Computed values

| formula | space group | method | ΔHf [eV/atom] | experiment |
|---|---|---|---|---|
| trigonal BCN | P-3m1 | r2SCAN | -0.55 | - |
| trigonal NiAl3Ge3 | P-3m1 | r2SCAN | -0.22 | - |
| rhombohedral AlF3 | R3m | r2SCAN | -3.62 | AlF3 (R-3c): formation enthalpy = -1505 kJ/mol (298 K) |
| SrCu3 | P-3 | r2SCAN | 0.05 | - |
| hexagonal NiMo2N3 | P6_3/mmc | r2SCAN | -0.33 | - |
| tetragonal PmP2O6Br | I4/mmm | r2SCAN+rVV10 | -2.46 | - |
| Co2NiGa2 | I4/mmm | r2SCAN+rVV10 | -0.20 | - |
| tetragonal GeVO4 | P-42_1m | r2SCAN+U | -2.19 | - |
| Cs6MgGe6Si2 | Fmm2 | HSE06 | -0.19 | - |
| PtHg2 | P4/mmm | r2SCAN | -0.11 | formation enthalpy = -44.4 kJ/mol (quoted) |
| monoclinic HfMo3O6 | P2/m | r2SCAN | -2.31 | - |
| FeScSb2O6 | P21/c | r2SCAN+U+rVV10 | -2.12 | - |
| tetragonal Fe5Pd | P4/nmm | r2SCAN | -0.04 | - |
| tetragonal AgInS2 | I4_1/amd | r2SCAN | -0.49 | - |
| orthorhombic Ac2Pd2O5 | Ima2 | r2SCAN | -2.12 | - |
| monoclinic PdNbO4 | C2/c | r2SCAN | -1.84 | - |
| hexagonal Ni3Pd | P6_3/mmc | r2SCAN | 0.07 | - |
| triclinic MnAl2Sn | P-1 | r2SCAN | -0.15 | - |
| monoclinic Cs6GaBi3 | P2_1/m | r2SCAN+rVV10 | -0.56 | - |
| orthorhombic BaAl2O3(TeO3) | Pmn2_1 | r2SCAN | -2.58 | - |
| Zn4HfN4 | Cmcm | r2SCAN | -0.47 | - |
| monoclinic WP2Se7 | P2_1 | r2SCAN+rVV10 | -0.17 | - |
| monoclinic Ni3TiTe5 | P2_1/m | r2SCAN+rVV10 | -0.36 | - |
| trigonal Mn3Zn2Ga | P-3m1 | r2SCAN | -0.14 | - |
| YCu3O6 | Ia-3 | r2SCAN | -1.25 | - |
| monoclinic NiSiO4 | C2/m | r2SCAN+U | -1.90 | - |
| tetragonal Pd2CuHg | P4/mmm | r2SCAN | -0.18 | - |
| trigonal Cu3Co4O7 | P3m1 | r2SCAN+U | -1.05 | - |
| trigonal CrRhSn2 | P-3m1 | r2SCAN | -0.26 | - |
| RuCu3Si3 | P21/m | r2SCAN | -0.19 | - |
| monoclinic Cr2W2O9 | P2_1/c | r2SCAN | -2.21 | - |
| orthorhombic WSb2F | Pmmn | r2SCAN+rVV10 | -0.54 | - |